First-principles data

[PBE] monazite samarium phosphate (remark: of the electrons alone, at long wavelengths): real part of the refractive index = 1.87, birefringence = 0.0798
[r²SCAN+D3] cubic perovskite strontium titanate (remark: of the electrons alone, at long wavelengths): real part of the refractive index = 2.37, birefringence = 0.000 [experiment: refractive index 2.402 (at 600 nm, minimum deviation in a prism); SrTiO3 (phase not stated): size of the birefringence 0.0024 (single crystal, fully 18O-substituted, approximate low-temperature maximum, under 1.40 kV/cm along [110], rotating analyzer)]
[HSE06] wurtzite aluminum nitride (P63mc, no. 186), using the r²SCAN-relaxed structure (remark: on the structure from r²SCAN, of the electrons alone, at long wavelengths): real part of the refractive index = 2.04, birefringence = 0.0436 [experiment: refractive index 2.2 (wurtzite, 300 K)]
[RPBE] ZrO2 (P42/nmc) (remark: of the electrons alone, at long wavelengths): real part of the refractive index = 2.33, birefringence = 0.182 [experiment: ZrO2 (baddeleyite, P21/c): size of the birefringence 0.07 (single crystal, at 589 nm); ZrO2 (tetragonal, P42/nmc): refractive index 2.05 (film, visible region, approximate)]
[RPBE] barium azide (Ba(N3)2) (P21/m, no. 11) (remark: of the electrons alone, at long wavelengths): real part of the refractive index = 1.68, birefringence = 0.305
[r2SCAN] perovskite barium zirconium sulfide (Pnma, no. 62) (remark: of the electrons alone, at long wavelengths): real part of the refractive index = 2.87, birefringence = 0.0224
[r2SCAN] α-tin monosulfide, based on the r²SCAN-rVV10 crystal structure (remark: of the electrons alone, at long wavelengths): real part of the refractive index = 3.53, birefringence = 0.279 [experiment: SnS (Pnma): refractive index 3.6 (single crystal, doped, infrared reflectivity)]
[r²SCAN0] layered perovskite strontium pyroniobate (Cmc21, no. 36) (remark: of the electrons alone, at long wavelengths): real part of the refractive index = 1.97, birefringence = 0.0879 [experiment: refractive index 2.16 (at 589 nm, middle principal value)]
[HSE06] fluorite CdF2 (Fm-3m), on the r2SCAN structure (remark: on the structure from r²SCAN, of the electrons alone, at long wavelengths): real part of the refractive index = 1.59, birefringence = 0.000 [experiment: refractive index 1.53 (at 5500 nm)]
[r²SCAN0] aluminum antimonide (AlSb) (F-43m, no. 216) (remark: of the electrons alone, at long wavelengths): real part of the refractive index = 3.03, birefringence = 0.000 [experiment: refractive index 3.4 (zincblende, at 785 nm)]
[HSEsol] M-fergusonite samarium niobate (remark: of the electrons alone, at long wavelengths): real part of the refractive index = 2.08, birefringence = 0.105
[r²SCAN with independent particles and HSE06's gap, at 589 nm] zinc tungstate (ZnWO4) (P2/c, no. 13), using the r²SCAN-relaxed structure: real part of the refractive index = 2.29, birefringence = 0.153 [experiment: refractive index 2.2]
[RPBE] columbite cobalt niobate (remark: of the electrons alone, at long wavelengths): real part of the refractive index = 2.62, birefringence = 0.218
[r²SCAN with independent particles and HSE06's gap, at long wavelengths] NaCl-type cesium fluoride, using the r²SCAN-relaxed structure: real part of the refractive index = 1.52, birefringence = 0.000 [experiment: refractive index 1.48 (at 390 nm)]
[HSEsol] cubic rubidium manganese fluoride (remark: of the electrons alone, at long wavelengths): real part of the refractive index = 1.52, birefringence = 0.000 [experiment: refractive index 1.459]
[r²SCAN+D3] α-Al2O3 (R-3c) (remark: of the electrons alone, at long wavelengths): real part of the refractive index = 1.75, birefringence = 0.00898 [experiment: refractive index 1.76 (corundum, average value), size of the birefringence 0.008 (corundum, ruby and sapphire varieties)]